Calculations on Ba3Fe2PbO9 [P-3m1, No. 164] with HSE06 hybrid DFT (remark: not the ground state; doubtful: it includes the strain energy of another functional's geometry) yield a formation enthalpy of -1.86 eV/atom.
Calculations on ScCo2C [P6_222, No. 180] (+2.4% [1-100] uniaxial strain, lateral dimensions fixed) with DFT (PBEsol) yield a calculated bandgap energy of 0.00 eV.
Calculations on Pt2B [P6_3/mmc, No. 194] with MACE-MPA-0 (machine-learned potential) yield a mean atomic volume of 13.2 Å³/atom.
With MGGAC, we obtain for a nanosheet of ordered MoSSe0.5Te0.5 (remark: doubtful) a directional harmonic mean hole mass ⟨1/m_h*⟩⁻¹ of 0.665 m₀.
Calculations on LaOsAl4 [Pmma, No. 51] (biaxially strained by +1.2% in the (010) plane) with DFT (PBEsol) (remark: doubtful) yield an E(ε) − E(0) of 2.764 meV per atom.
With MACE-MPA-0 (machine-learned potential), we obtain for PuRu3B2 [P6/mmm] an incompressibility of 191 GPa.
With DFT (PBEsol), we obtain for TiPt2CoGe2 [P-6m2, No. 187] (under 9 GPa pressure) a N(E) within ~0.2 eV of E_F of 0.918 states/eV per atom, a spin polarization near E_F of -3.17 % and a maximum local spin moment of 0.333 μ_B.
With SevenNet-l3i5 (machine-learned potential), we obtain for NaLi2Ba3SbBi2 [Ima2, No. 46] a G_Hill of 9.53 GPa, a Hill-averaged Young's modulus of 25.58 GPa, a Γ-point frequency of the computational cell's topmost phonon branch of 235.4 cm-1, a ΔE relative to the Amm2 configuration of 2.305 meV per atom, a Poisson's ratio ν_H in the Hill approximation of 0.343 and a longitudinal sound velocity v_l (polycrystalline) of 2.757 km/s.
With HSE06 hybrid DFT, we obtain for Hf2S3Te [P3m1] a N(E) within ~0.2 eV of E_F of 0.138 states/eV per atom.
Calculations on LaIr2Sn2 [I4/mmm, No. 139] with r2SCAN meta-GGA yield an incompressibility of 122 GPa.
With r2SCAN meta-GGA, we obtain for Cs4CuHgAs2 [C2/m, No. 12] a formation enthalpy of -0.37 eV/atom.
Calculations on eta-AuSn4 [Ccce, No. 68] (starting from the Aba2 structure) with r2SCAN meta-GGA yield a N(E) within ~0.2 eV of E_F of 0.405 states/eV per atom and a relative total energy (Ccce phase taken as zero) of 0.000 meV per atom.
With mBEEF, we obtain for Al2Ti2O7 [C2/c, No. 15] (remark: doubtful: it includes the strain energy of another functional's geometry) a formation enthalpy of -3.30 eV/atom.
With HSE06 hybrid DFT, we obtain for Rh2NiCuAl4 [Amm2, No. 38] (under 5 GPa pressure) a N(E) within ~0.2 eV of E_F of 0.258 states/eV per atom.
Experimentally, Zr2Al3 (Fdd2) has a = 9.601, b = 13.906, c = 5.574 Å (on the paper's own axes). Experimentally, unstrained Zr2Al3 (Fdd2) has a density of 4.7 g/cm³ (X-ray density). With r2SCAN meta-GGA, we obtain for Zr2Al3 [Fdd2, No. 43] (biaxially strained by -3% in the (001) plane) an a-axis length of 9.298 angstrom, a cell length b of 13.52 angstrom, a c-axis length of 5.672 angstrom, a crystallographic density D_x of 4.907 g cm⁻³, an average nearest-neighbour interatomic distance of 2.686 angstrom and a shortest center-to-vertex distance in the Al coordination polyhedron of 2.598 angstrom.
Calculations on Cs4NiO4 [C2/m, No. 12] with HSE06 hybrid DFT yield a magnetic moment per atom of 0.22 μB/atom.